| Formula | Space group | System | lab value | Method | Volume per atom [Å3/atom] |
|---|---|---|---|---|---|
| orthorhombic SnSiGe2 | Pmm2 | (010) in-plane biaxial strain of -1% | - | r2SCAN | 24.6 |
| tetragonal Ag3Ga4 intermetallic | I4/mmm | - | - | PET-OMAD-S (machine-learned potential) | 17.0 |
| Ga2AlSb3 | I-4m2 | - | - | PW91 | 30.1 |
| rhombohedral Al2NP | R3m | - | - | MACE-MPA-0+D3(BJ) (machine-learned potential) | 14.7 |
| cubic V6CuNi intermetallic | Pm-3 | - | - | PBE | 12.9 |
| rhombohedral In2NAs | R3m | - | - | PBE | 22.3 |
| trigonal Ba3SiSe | P3m1 | - | - | PET-OMat-S (machine-learned potential) | 41.4 |
| orthorhombic platinum nickel silicide PtNiSi2 | Pmn21 | - | - | MACE-MPA-0 (machine-learned potential) | 13.8 |
| hexagonal HfZr intermetallic | P-6m2 | (0001) in-plane biaxial strain of -3% | - | r2SCAN | 22.0 |
| cubic gallium monotelluride | F-43m | - | GaTe (C2/m): volume = 29.94 Å³/atom (diffraction) | LDA | 33.4 |
| rhombohedral Zn5STe4 | R3m | - | - | Stillinger-Weber (force field) | 26.5 |
| WMoSe4 | Pmmn | -0.5% uniaxial strain along [010] | - | GFN1-xTB (tight binding) | 19.2 |
| cubic zirconium(III) nitride | - | - | volume = 11.99 Å³/atom (diffraction) | r²SCAN+rVV10 | 12.0 |
| Ga4As3Bi | Pmm2 | - | - | CHGNet 0.3.0 (machine-learned potential) | 25.9 |
| hexagonal close-packed nickel | - | alternating spin-up and spin-down (0001) planes | Ni (Fm-3m): volume = 10.94 Å³/atom (293 K, diffraction) | PBE | 10.8 |
| monoclinic Zr3TiO6Se2 | Pm | at a pressure of 3 GPa | - | r2SCAN | 14.7 |
| tetragonal TiNbCN | P4/mmm | - | - | LDA | 10.0 |
| rhombohedral potassium lanthanum telluride KLaTe2 | R-3m | ε_[1-100] = -1%, uniaxial | unstrained KLaTe2 (R-3m): volume = 38.36 Å³/atom (diffraction) | PBEsol | 37.4 |
| cubic Y4PTe3 | Pm-3m | - | - | LDA | 25.9 |
| rhombohedral hafnium titanium vanadium nitride HfTi4V2N7 | R3m | (0001) in-plane biaxial strain of -1.5% | - | PET-OMat-S (machine-learned potential) | 9.5 |
| trigonal Hf2SSe3 | P3m1 | - | - | LDA | 22.8 |
| orthorhombic tridymite (silicon(IV) oxide) | C2221 | ε_[100] = +1.6%, uniaxial | unstrained SiO2 (C2221): volume = 15.08 Å³/atom (diffraction) | AM05 | 14.2 |
| rhombohedral Rb2VTe3O12 | R-3m | - | - | PBE+U | 14.8 |
| vanadium(IV) oxide(B) | - | - | volume = 11.42 Å³/atom (diffraction) | LDA | 10.8 |